First-principles data

## HfO5W (Pmn21, no. 31), at 8 GPa
TPSS results
mean electron effective mass: 0.64 electron masses

## Al2B2N3P (Pmm2, no. 25)
DFT-PBE results
density of states within about 0.2 eV of the Fermi level: 0.165 states/eV per atom

## PbS2Zn (P3m1, no. 156), on the lattice of PbZnSe2
HSE06@PBE results
calculated band gap: 1.57 eV

## AlLa2O6Sc (P4/mmm, no. 123)
mBJ results
remark: doubtful
hole mass (harmonic mean over directions): 0.869 m_e

## NiSi8Ti7 (Pm, no. 6)
rSCAN results
remark: doubtful: it includes the strain energy of another functional's geometry
formation energy: -0.67 eV per atom

## Cu2Sc3GaO8 (R-3m)
DFT-PBE results
largest spin moment on one atom: 0.592 μB

## Hf3N4Nb (Pm-3m, no. 221)
DFT-r2SCAN results
density: 12.57 g/cm³
mean distance to the nearest neighbour: 2.244 Å
lattice constant a: 4.488 Å
mean distance from the Nb site to its 6 nearest neighbours: 2.244 Å

## CdPbSeTe (Pmm2, no. 25)
PBE+D3(BJ) results
remark: without LO-TO splitting
highest zone-center phonon frequency: 163 cm⁻¹

## ClCs2F (R-3m, no. 166)
PBE+D3 results
mean electron effective mass: 0.42 electron masses

## pyrochlore Ge2O7Y2 (Fd-3m, no. 227)
DFT-r2SCAN results
hole mass (harmonic mean over directions): 1.586 m_e

## CaO3Sn (Pm-3m, no. 221), on the lattice of CaTiO3
DFT-HSE06 results
calculated smallest direct gap: 6.040 eV

## FeNi (R-3m, no. 166)
PW91 results
net magnetic moment: 1.62 μB per atom
experimental value: Fe0.5Ni0.5 (alloy, Fm-3m): saturation moment per atom 1.69 μB (experimental value quoted from Swartzendruber et al.)

## Heusler AlFe2Mn (Fm-3m, no. 225)
DFT-r2SCAN results
remark: not the ground state; doubtful
density of states within about 0.2 eV of the Fermi level: 1.113 states/eV per atom
spin polarisation near the Fermi level: -40.52 %

## Cd4Mg2S5Te (P3m1)
HSE03 results
calculated smallest direct gap: 1.034 eV

## C2Ge4PbSi5 (Pm, no. 6)
PW91 results
calculated band gap: 0.00 eV

## willemite-II N4Si3 (I-43d, no. 220), +2.4% uniaxial strain along [111]
GFN1-xTB (tight binding) results
volume: 10.6 Å³ per atom
experimental value: unstrained N4Si3 (P63/m): volume 10.40 Å³/atom (295 K, diffraction)

## Mg2Zn3O5 (Imm2)
SevenNet-0 (machine-learned potential) results
formation energy: -1.94 eV per atom

## BaAgAs (P63/mmc), +1.5% biaxial strain in the (10-10) plane
DFT-r2SCAN results
lattice constant c: 9.138 Å
density: 6.235 g/cm³
mean distance to the nearest neighbour: 2.938 Å
shortest distance from Ba to its first shell of neighbours: 3.493 Å
longest distance from Ba to its first shell of neighbours: 3.536 Å
strain normal to the (10-10) plane: -0.792 %
experimental value: unstrained BaAgAs (P63/mmc): c = 8.896 Å (X-ray diffraction)

## O6Pb2SnZr (P4mm, no. 99), on the lattice of Pb2TiSnO6
DFT-PBEsol results
calculated band gap: 2.40 eV

## In4Sb3P (P-43m), +1.5% uniaxial strain along [110]
DFT-r2SCAN results
energy relative to the unstrained cell: 1.364 meV/atom
uniaxial stress, positive in tension: 0.902 GPa

## Al4MoNb (F222, no. 22), at 5 GPa
DFT-PBE results
density of states within about 0.2 eV of the Fermi level: 0.807 states/eV per atom

## Ge4Ni2PdPt (Pm, no. 6), -1% uniaxial strain along [001]
DFT-PBE results
volume: 15.3 Å³ per atom

## Na2O3Si (Cmc21, no. 36), +2% biaxial strain in the (010) plane, other dimensions held
WC results
mean electron effective mass: 0.47 electron masses

## Au2S3Si (Cc, no. 9)
DFT-PBE results
mean electron effective mass: 0.51 electron masses

## S4SnTa (P3m1, no. 156)
SevenNet-l3i5 (machine-learned potential) results
remark: doubtful: it includes the strain energy of another functional's geometry
formation energy: -0.65 eV per atom

## O6PbSrTiZr (I-4, no. 82)
SevenNet-l3i5 (machine-learned potential) results
formation energy: -2.77 eV per atom

## Cr3LiO8 (Pnnm, no. 58)
PET-OMat-S (machine-learned potential) results
remark: not the ground state; without LO-TO splitting
highest zone-center phonon frequency: 1030 cm⁻¹

## AsGa4PSb2 (Cm, no. 8), +1.6% biaxial strain in the (001) plane, other dimensions held
DFT-PBEsol results
mean distance to the nearest neighbour: 2.486 Å
shortest distance from As to its first shell of neighbours: 2.482 Å
longest distance from As to its first shell of neighbours: 2.506 Å

## PbSZr (P4/nmm, no. 129), -1.5% biaxial strain in the (001) plane
DFT-PBE results
density of states at the Fermi level: 0.391 states/eV per atom
mean in-plane stress, positive in tension: -3.052 GPa

## Ta3V3Ga5 (P63/mmc)
DFT-PBE results
lattice constant a: 8.712 Å
lattice constant c: 5.425 Å

## SSe8TeZn10 (Cm, no. 8)
PBE+D3(BJ) results
mean electron effective mass: 0.11 electron masses

## CrSe2 (P63/mmc, no. 194), +2% biaxial strain in the (0001) plane, other dimensions held
rev-vdW-DF2 results
remark: without LO-TO splitting
highest zone-center phonon frequency: 385 cm⁻¹